Computed values

Q: What does DFT (LDA) give for ZrSn$_2$Se$_5$Te (P3m1, No. 156) (on the lattice of Sn2TiSe5Te)?
A: The electronic density of states near the Fermi level (within about 0.2 eV) is 0.182 states/eV per atom.

Q: What does DFT-PBEsol give for YNa$_2$KCl$_6$ (R3, No. 146) (-3% biaxial strain in the (0001) plane)?
A: The cell volume per atom is 27 Å³ per atom.

Q: What does SevenNet-l3i5+D3(BJ) (machine-learned potential) give for C$_{10}$H$_{10}$O$_4$S$_2$ (P$\bar{1}$, No. 2) (at 6 GPa)?
A: The cell volume per atom is 8 Å³ per atom.
In the lab, C10H10O4S2 (P-1) at ambient pressure shows a volume of 10.29 Å³/atom (296 K, diffraction).

Task: estimate the CHGNet 0.3.0 (machine-learned potential) result for TeO$_2$ (Ima2, No. 46) (+4.5% shear strain between [001] and [100]).
Answer: E$_{strained}$ − E$_{unstrained}$ -0.401 meV per atom and tangential stress -0.082 GPa

Q: What does DFT (LDA) give for Pt$_3$Ag$_2$IrMo$_2$ (Pmm2, No. 25) (-2% uniaxial strain along [001])?
A: The computed E$_g$ is 0.0 eV.

Q: What does PBEsol+DMFT give for Cr3PtN (P-4m2)?
A: The largest lasting magnetic moment of any d shell in the paramagnetic regime is 0.870 μB, the maximum equal-time d-shell moment is 2.234 μB and the quasiparticle mass renormalisation is 1.831.

Task: estimate the r2SCAN+D3(BJ) result for Mo3S2Te4 (P3m1).
Answer: cell volume per atom 23 Å³ per atom

Task: estimate the DFT-PBEsol result for Pt$_7$Co$_2$ (P$\bar{3}$1m, No. 162).
Answer: magnetic moment 0.7 μ_B/atom

Q: What does rev-vdW-DF2 give for KOsOCl4 (C2/m)?
A: The cell volume per atom is 22 Å³ per atom.

Task: estimate the r2SCAN+rVV10 result for TiSTe (P3m1, No. 156).
Answer: cell volume per atom 24 Å³ per atom

Q: What does r2SCAN-L give for AlSb (P6$_3$/mmc, No. 194)?
A: The electronic density of states near the Fermi level (within about 0.2 eV) is 0.352 states/eV per atom, the avg. Fermi velocity v$_F$ is 7.911 10⁵ m/s and the relative energy vs. the Cm polymorph is -122.3 meV per atom.

Q: What does SOGGA give for LaCd$_5$Sr$_4$ (P4/mmm, No. 123)?
A: The cell volume per atom is 31 Å³ per atom.

Q: What does DFT (r2SCAN) give for In4NPAs2 (P-4m2)?
A: The enthalpy of formation is -0.2 eV/atom.

Q: What does optB88-vdW give for CsGaTe2 (Ama2)?
A: The electron effective mass m* is 0.73 m0.

Q: What does hybrid DFT (HSE06) give for Bi$_2$CN$_2$O$_2$ (P$\bar{3}$m1, No. 164)?
A: The computed E$_g$ (direct) is 3.304 eV.

Q: What does LAK give for HfMnCoRh (F-43m)?
A: The magnetic moment is 1.3 μ_B/atom.

Q: What does DFT (LDA) give for Re$_5$Mo$_3$ (P4/mmm, No. 123)?
A: The cell volume per atom is 15 Å³ per atom.

Task: estimate the MS2 result for KFeAlH6 (P312) (on the lattice of KOsAlH6).
Answer: electron effective mass m* 1.53 m0

Q: What does r2SCANh give for Bi$_2$Si$_2$O$_7$ (Fd$\bar{3}$m, No. 227)?
A: The computed E$_g$ (direct) is 4.559 eV.

Task: estimate the r2SCAN+rVV10 result for MnSr$_2$Br$_6$ (R$\bar{3}$, No. 148).
Answer: cell volume per atom 32 Å³ per atom

Q: What does PET-OMat-S (machine-learned potential) give for Zr$_3$B$_2$ (P4/mbm, No. 127)?
A: The enthalpy of formation is -0.4 eV/atom.

Task: estimate the hybrid DFT (HSE06) result for CdMgS$_2$ (Pmc2$_1$, No. 26).
Answer: lattice parameter a 4.099 Å, cell length b 7.077 Å, lattice constant c 6.632 Å, ρ 3.467 g/cm³ and average distance from each atom to its closest neighbor 2.473 Å

Q: What does DFT-PBEsol give for Cr$_4$Mo$_2$NbZrC$_4$ (I4mm, No. 107) (at 2.5 GPa)?
A: The electronic density of states near the Fermi level (within about 0.4 eV) is 0.617 states/eV per atom.

Q: What does DFT-PBEsol give for HfTi$_2$CrN$_4$ (Cmmm, No. 65)?
A: The B$_0$ is 289 GPa.

Task: estimate the rVV10 result for LaIBr (P21/m).
Answer: lattice parameter a 7.187 Å, cell length b 4.241 Å, lattice constant c 7.308 Å, ρ 5.155 g/cm³, average distance from each atom to its closest neighbor 3.133 Å and conventional-cell β 90.65 deg

Task: estimate the DFT (r2SCAN) result for Al$_2$In$_5$N$_3$Sb$_4$ (R3m, No. 160).
Answer: cell volume per atom 24 Å³ per atom

Task: estimate the DFT-PBEsol result for NpP (Fm$\bar{3}$m, No. 225).
Answer: second-order elastic constant C$_{44}$ 5.03 GPa, maximum local spin moment 3.354 μB and Poisson's ratio ν$_H$ in the Hill approximation 0.358
Experiment gives NpP (Fm-3m) an ordered moment of 2.3 μB (NaCl type, for Np, larger of two moments in 3+3- structure).

Q: What does RS-DDH give for In$_2$Ca$_3$O$_6$ (I4/mmm, No. 139) (at 6 GPa)?
A: The computed E$_g$ is 3.3 eV.

Q: What does MACE-MPA-0 (machine-learned potential) give for Nb2MoCo (P4/mmm)?
A: The lowest Γ-point phonon frequency excluding acoustic modes (imaginary reported as negative) is 99.99 cm^-1.

Task: estimate the rVV10 result for C$_{18}$H$_{12}$N$_4$ (P$\bar{1}$, No. 2) (-1.5% biaxial strain in the (001) plane).
Answer: computed E$_g$ (direct) 1.369 eV

Task: estimate the hybrid DFT (HSE06) result for Mg2TiO4 (P4322).
Answer: computed E$_g$ (direct) 5.180 eV

Q: What does DFT (r2SCAN) give for Sc$_2$SnSe$_2$Te$_2$ (C2, No. 5) (C2 order)?
A: The enthalpy of formation is -1.2 eV/atom.